DFT results

Calculations on ordered Cd₀.₅Hg₀.₅S (space group No. 160) (under 4.5 GPa) with PBEsol yield an average volume per atom of 23.5 Å³/atom. Calculations on Al₂NbPt (space group No. 123) (uniaxial [001] strain of -0.75%) with PBEsol yield an average volume per atom of 15.3 Å³/atom. Calculations on RuSn₃Sr (space group No. 107) with OFR2 yield an average volume per atom of 25.4 Å³/atom. Calculations on Fe₂Pd (space group No. 65) with MACE-MPA-0 (machine-learned potential) yield an average volume per atom of 13.3 Å³/atom. Calculations on Ti3Mo2Ge3C8 (space group P3m1) with BEEF-vdW yield an average volume per atom of 12.9 Å³/atom. With LDA, we obtain for Al₂CuNi (space group No. 160) an average volume per atom of 12.7 Å³/atom. Calculations on Br₆KSn₂Tl (space group No. 146) with r2SCAN0 (remark: doubtful: it relaxed to a cell whose proportions differ from the given one's by over 8%) yield an average volume per atom of 39.2 Å³/atom. When AsGa (F-43m) is measured, the volume is 22.59 Å³/atom (diffraction). With GFN1-xTB (tight binding), we obtain for AsGa an average volume per atom of 24.1 Å³/atom.